First-principles data

[optB88-vdW] CrFeBi₂ (space group P-3m1): density of electronic states g(E) within roughly 0.2 eV on either side of the Fermi level = 1.286 states/eV per atom, average band velocity magnitude at E_F = 2.638 10⁵ m/s, spin polarization P close to the Fermi level = -43.17 %, highest spin moment of any atom = 2.872 Bohr magnetons
[MACE-MPA-0 (machine-learned potential)] RhCo11 (space group Pmm2), at 10 GPa: mean atomic volume = 10.8 Å3/atom
[MS2] ZrNbC2 (space group R-3m): density of electronic states g(E) within roughly 0.2 eV on either side of the Fermi level = 0.305 states/eV per atom, average band velocity magnitude at E_F = 6.551 10⁵ m/s
[PBEsol] SrPtSb (space group P-6m2), lattice fixed to that of BaPtSb: average nearest-neighbor distance ⟨d_NN⟩ = 2.935 Å, average Sr-site bond length (12 nearest neighbors) = 3.567 Å
[vdW-DF-cx] baddeleyite (ZrO₂): calculated E_g = 3.53 eV [lab value: band gap 5.5 eV]
[PBEsol] ordered Zr₀.₅Ti₀.₅O₂ (space group P2₁/m) (remark: doubtful: the cell's symmetry or starting geometry may have kept it from a lower structure): orientationally averaged effective hole mass (harmonic average) = 2.005 mₑ
[SevenNet-l3i5 (machine-learned potential)] AgMnSi (space group F-43m): mean atomic volume = 18.1 Å3/atom
[PW91] WMoO6 (space group P21) (remark: doubtful): orientationally averaged effective hole mass (harmonic average) = 1.563 mₑ
[GLLB-SC] ordered Ge₀.₅Si₀.₅O₂ (space group Cmmm), +0.8% strain applied along the [100] axis: calculated E_g = 5.33 eV
[PET-OMAD-S (machine-learned potential)] GaAl6BP8 (space group P-42m): formation enthalpy = -0.46 eV atom⁻¹
[WC] ZrHfCN (space group R3m) (remark: doubtful: it includes the strain energy of another functional's geometry): formation enthalpy = -1.50 eV atom⁻¹
[PBEsol] Nb₂Cu (space group P4/mmm): density of electronic states g(E) within roughly 0.2 eV on either side of the Fermi level = 0.695 states/eV per atom, average band velocity magnitude at E_F = 4.455 10⁵ m/s, G_VRH = 35.31 GPa, modulus of elasticity (Hill average) = 98.65 GPa, elastic stiffness constant C11 = 208.6 GPa, elastic stiffness constant C12 = 129.2 GPa
[r²SCAN+rVV10] GaBAsSb (space group R3m): density of electronic states g(E) within roughly 0.2 eV on either side of the Fermi level = 0.333 states/eV per atom, average band velocity magnitude at E_F = 9.476 10⁵ m/s
[PET-OMAD-S (machine-learned potential)] Cu₇In₃ (space group C2), +2% axial strain along [010] at fixed cross-section: total energy per atom referenced to zero strain = 2.421 meV atom⁻¹, uniaxial stress (+ tensile, − compressive) = 2.695 GPa
[PBE] BaPbV2Se6 (space group P-6m2): length of lattice vector a = 6.952 Å, unit-cell parameter c = 5.907 Å, calculated density = 6.181 g/cm³, average nearest-neighbor distance ⟨d_NN⟩ = 2.702 Å, shortest V–X distance (X in the first shell) = 2.504 Å, longest V–neighbour distance in the first coordination sphere = 2.516 Å
[r2SCAN] Ge3N4 (space group P31c), -1% biaxial strain in the (0001) plane: ε_⊥ (normal to the (0001) plane) = 0.656 %
[SevenNet-0 (machine-learned potential)] HfNb5N6 (space group C2/m), -1.5% uniaxial strain along [100]: mean atomic volume = 11.1 Å3/atom
[AM05] GeSi2N4 (space group R3m), +2.4% uniaxial strain along [1-100]: orientationally averaged effective hole mass (harmonic average) = 0.845 mₑ
[PBE] anatase-type SnO2 (space group I41/amd) (remark: doubtful: it includes the strain energy of another functional's geometry): energy relative to the C2221 phase = -294.6 meV atom⁻¹
[PBE+D3(BJ)] RbSnBr₂I (space group P4/mmm): bulk modulus B_0 = 20 GPa
[PBE] YPb₃ (space group Pm-3m): mean atomic volume = 29.4 Å3/atom [lab value: volume 28.05 Å³/atom (diffraction)]
[PBEsol] Lu₂O₃ (space group P-3m1): min. optical phonon freq. at Γ (imag. as negative) = 106.2 cm-1, mean electronic dielectric constant ε_∞ = 4.375 [lab value: Lu2O3 (Ia-3): electronic permittivity 4]
[PBE] FeCu₃Al₂ (space group Pnma): mean atomic volume = 12.8 Å3/atom
[PBEsol] AuSbMo2O8 (space group P2): average Mo-site bond length (6 nearest neighbors) = 1.946 Å